In experiments on unstrained Bi2O2Se (tetragonal layered, I4/mmm), a = 3.88, c = 12.16 Å.
Q: What does DFT-PBE give for tetragonal Bi2O2Se (I4/mmm) (under uniaxial strain of -1.5% in the [001] direction)?
A: The cell length a is 3.935 Å, the length of lattice vector c is 12.21 Å, the density ρ is 9.293 g cm⁻³, the average nearest-neighbor distance ⟨dNN⟩ is 2.532 Å, the min. Bi–1NN distance is 2.339 Å and the longest Bi bond length in the first coordination shell is 2.339 Å.

Q: What does DFT-PBEsol give for tetragonal TiVO4 (I41md)?
A: The cell length a is 6.444 Å, the length of lattice vector c is 5.803 Å, the density ρ is 4.489 g cm⁻³, the average nearest-neighbor distance ⟨dNN⟩ is 1.855 Å, the min. O–1NN distance is 1.841 Å and the longest O bond length in the first coordination shell is 2.057 Å.

Task: estimate the DFT-PBE result for HfSi3O8 (C2) (-1.6% uniaxial strain along [001]).
Answer: cell length a 7.541 Å, b 7.689 Å, length of lattice vector c 7.482 Å, density ρ 2.991 g cm⁻³, average nearest-neighbor distance ⟨dNN⟩ 1.653 Å and min. Hf–1NN distance 1.938 Å

In the lab, Ni (α) shows a density of 8.9 g/cm³ (293 K). In the lab, Ni (α, hcp, P63/mmc) shows a = 2.495, c = 4.088 Å (298 K).
Task: estimate the DFT-PBEsol result for hcp Ni (P63/mmc) (↑↓↑↓ spin stacking of (0001) planes).
Answer: cell length a 2.438 Å, length of lattice vector c 4.026 Å, density ρ 9.408 g cm⁻³ and average nearest-neighbor distance ⟨dNN⟩ 2.438 Å